Calculated properties

Calculations on cubic perovskite LaAlO3 (+0.5% equibiaxial strain in (001)) with GGA-PBEsol yield a volume of 10.8 Å3/atom. In experiments on unstrained LaAlO3 (Pm-3m), the volume is 11.11 Å³/atom (diffraction).

Calculations on orthorhombic HfGe3O8 (Cmmm, no. 65) (-2.4% equibiaxial strain in (001)) with PET-MAD-S 1.6 (machine-learned potential) yield a volume of 9.8 Å3/atom.

With GGA-PBEsol, we obtain for monoclinic Mg3Al2SnO8 (Cm, no. 8) a volume of 10.7 Å3/atom.

Calculations on orthorhombic PtPdSnSi (Pmc21, no. 26) (-1.5% equibiaxial strain in (010)) with GGA-PBEsol yield a volume of 17.0 Å3/atom.

Calculations on VNbC2 (P-6m2) with r²SCAN yield a volume of 10.1 Å3/atom.

Calculations on Mg2ZnO3 (P-3m1) (-2.4% biaxial strain in the (0001) plane) with r²SCAN yield a volume of 9.1 Å3/atom.

With SCAN, we obtain for tetragonal perovskite BaTiO3 a volume of 13.0 Å3/atom. When BaTiO3 (P4mm) is measured, the volume is 12.85 Å³/atom (diffraction).

With PET-MAD-S 1.6 (machine-learned potential), we obtain for tetragonal ZrCuSi2 (P4/nmm, no. 129) (-1% equibiaxial strain in (001)) a volume of 15.3 Å3/atom.

Calculations on WMoP2I2 (Pmc21) (at 1 GPa) with optB88-vdW yield a volume of 23.1 Å3/atom.

With TPSS, we obtain for ScPS4 (I-4) a volume of 24.2 Å3/atom.

With GGA-PBE, we obtain for Mg2Zn3Se2Te3 (R3m) a volume of 28.6 Å3/atom.

With r²SCAN, we obtain for tetragonal ZrMoC2 (P4/mmm, no. 123) (-1.5% equibiaxial strain in (001)) a volume of 11.3 Å3/atom.

Calculations on monoclinic W2Mo2SSe7 (Cm, no. 8) with PBE+D3(BJ) yield a volume of 19.5 Å3/atom.

With MACE-MPA-0+D3(BJ) (machine-learned potential), we obtain for monoclinic Na2BiSbO4 (C2, no. 5) (ordered C2 structure with 100% unlike-atom pairs) a volume of 15.1 Å3/atom.

Calculations on orthorhombic MgSn5Se6 (Cmm2, no. 35) with PET-MAD-S 1.6 (machine-learned potential) yield a volume of 28.1 Å3/atom.

Calculations on hexagonal Sc2AgTiN4 (P-6m2, no. 187) with PET-OMAD-S (machine-learned potential) yield a volume of 12.7 Å3/atom.

Calculations on double perovskite Ca2TiSiO6 with GGA-PBE yield a volume of 10.5 Å3/atom. When it is measured, the volume is 10.17 Å³/atom (diffraction).

Calculations on tetragonal CsAuCl3 perovskite (I4/mmm, no. 139) with MACE-MPA-0+D3(BJ) (machine-learned potential) yield a volume of 30.3 Å3/atom. Experiment gives CsAuCl3 (I4/mmm) a volume of 30.49 Å³/atom (diffraction).

Calculations on hexagonal ScVSe2Te2 (P-6m2, no. 187) with PBE+D3(BJ) yield a volume of 23.7 Å3/atom.

With GGA-PBEsol, we obtain for orthorhombic HfPtSi (Pnma, no. 62) (+1% equibiaxial strain in (001)) a volume of 16.0 Å3/atom. As measured, unstrained HfPtSi (Pnma) has a volume of 15.91 Å³/atom (diffraction).

Calculations on trigonal InGa2N2Sb (P3m1, no. 156) with GGA-PBEsol yield a volume of 16.7 Å3/atom.

With PET-OMat-S (machine-learned potential), we obtain for cubic Pd2Si (Fm-3m, no. 225) a volume of 15.6 Å3/atom. Experiment gives Pd2Si (P-62m) a volume of 13.94 Å³/atom (diffraction).

Calculations on hexagonal MgGa2SiO6 (P-6m2, no. 187) with vdW-DF-C09 yield a volume of 10.2 Å3/atom.

With PET-MAD-S 1.6 (machine-learned potential), we obtain for hexagonal CuBi (P63/mmc, no. 194) (under uniaxial strain of +2.4% in the [1-100] direction) a volume of 21.4 Å3/atom.